According to rev-vdW-DF2, Lu substituting for Sn in fluorite-type PtSn2 (Fm-3m) (1 in 16) has a N(E) within ~0.4 eV of E_F of 0.392 states/eV per atom.
At the r2SCAN level, CaAlAsO (P63mc, no. 186) shows a calculated widest DOS gap near the Fermi level E_F of 2.536 eV and a calculated highest occupied to lowest unoccupied eigenvalue gap of 2.536 eV.
According to PBEsol, Mo substituting for Nb in NbOI3 (C2) (1 in 6) has a total magnetization of the cell of 1 μ_B and a largest on-site spin moment of 0.826 μ_B.
According to HISS, the (111) AuCu3-type YbIn3 surface (7.9 Å film) has a calculated electronic band gap of 0.00 eV.
At the LDA level, ordered SrNiSn0.5Si1.5 (Cm, no. 8) (remark: doubtful: it includes the strain energy of another functional's geometry) shows an E_form of -0.56 eV per atom.
At the LDA level, Pd4P (I41/a, no. 88) (remark: doubtful: it includes the strain energy of another functional's geometry) shows an E_form of -0.40 eV per atom.
At the LDA level, the (010) ordered In0.25Ga0.75P0.25As0.75 surface (P1, no. 1) (6.0 Å film) shows an ionization potential (IP) of 5.32 eV.
According to PBEsol, ordered Ba0.5Sr0.25Ca0.25S (P2/m, no. 10) has an average high-frequency dielectric constant of 5.088 and a n_∞ (orientational average) of 2.256.
At the PBEsol level, Na3BrI2 (I4/mmm, no. 139) (remark: without LO-TO splitting) shows a maximum zone-center phonon frequency (no LO-TO splitting) of 162 cm^-1.
According to BEEF-vdW, the neutral selenium vacancy (site 2 of 2) in ordered CdSe0.6Te0.4 (I-4m2, no. 119) (30-atom cell) has a calculated widest DOS gap near the Fermi level E_F of 1.115 eV and a calculated highest occupied to lowest unoccupied eigenvalue gap of 1.115 eV. In experiments on CdSe0.6Te0.4 (hexagonal, P63mc), the band gap is 1.55 eV (film, optical absorption).
According to MACE-MPA-0 (machine-learned potential), VInGa3 (R-3m, no. 166) has a modulus of rigidity (Hill average) of 37.09 GPa, an E_VRH of 93.45 GPa, a highest Γ-point phonon frequency of the simulation cell of 277.9 cm^-1, a mixing energy relative to VGa4 and VIn4 in the Im-3m structure of 9.834 meV atom⁻¹, a Poisson's ratio (Hill) of 0.260 and a speed of sound (longitudinal, polycrystalline) of 4.345 km/s.
According to SOGGA, the (100) Co4Ni5 surface (I4/mmm, no. 139) (14.7 Å film) has a N(E) within ~0.2 eV of E_F of 1.185 states/eV per atom, a near-E_F spin polarization of -71.99 % and a largest on-site spin moment of 1.911 μ_B.